Calculated properties

r2SCAN run on AgW₄ [I4/m, no. 87], substitutional palladium on the silver site (Pd_Ag), sublattice concentration 1/5 finished: mean density of states in a window of roughly ±0.4 eV centred on E_F = 0.767 states/eV per atom
r2SCAN+D4+SOC run on Ga6P4AsSb [Pm] finished: calculated maximum gap around the Fermi energy = 0.700 eV, calculated HOMO-LUMO gap = 0.700 eV
r2SCAN0 run on InLaCa₂Se₂S₂ [P2/m, no. 10] finished: mixing energy relative to Ca₂LaInSe₄ and Ca₂LaInS₄ in the P2/m structure = 7.922 meV/atom
MACE-MPA-0 (machine-learned potential) run on Sc₅SbAs₃S [Imm2, no. 44] finished: S-wave velocity of the polycrystalline material = 3.329 km/s, elastic-constant Debye temperature T_D = 396.8 K
PBEsol run on KRbCl4F2 [P4/mmm] (remark: doubtful) finished: directionally averaged hole effective mass (harmonic mean) = 2.188 m_e
PBEsol run on Au₂Pt₇Sr₃ [C2/m, no. 12], substitutional cadmium on the gold site (Cd_Au), sublattice concentration 1/6 finished: mean density of states in a window of roughly ±0.4 eV centred on E_F = 0.525 states/eV per atom
r2SCAN+rVV10 run on CrIr2 [Cmcm] finished: ΔE_f = -0.1 eV per atom
PBEsol run on Ga₂Ni₂LaMg [P3̄m1, no. 164], (112̄0) surface, 6.3 Å slab finished: surface energy per unit area = 1.4 J/m^2
HSE06 run on Co5Te6 [R-3] (remark: doubtful: it includes the strain energy of another functional's geometry) finished: ΔE_f = 0.0 eV per atom
PBEsol run on CuNi₃Fe₂ [P4/mmm, no. 123] finished: net spin moment = 1.1 μB/atom
PET-MAD-S 1.6 (machine-learned potential) run on titanium digermanide [P6₂22, no. 180] finished: volume per atom = 16 Å^3/atom; vs measured: TiGe2 (Fddd): volume = 15.97 Å³/atom (diffraction)
r2SCAN run on IrZn8 [I4/mmm], (100) surface, 4.1 Å film finished: mean density of states in a window of roughly ±0.2 eV centred on E_F = 0.334 states/eV per atom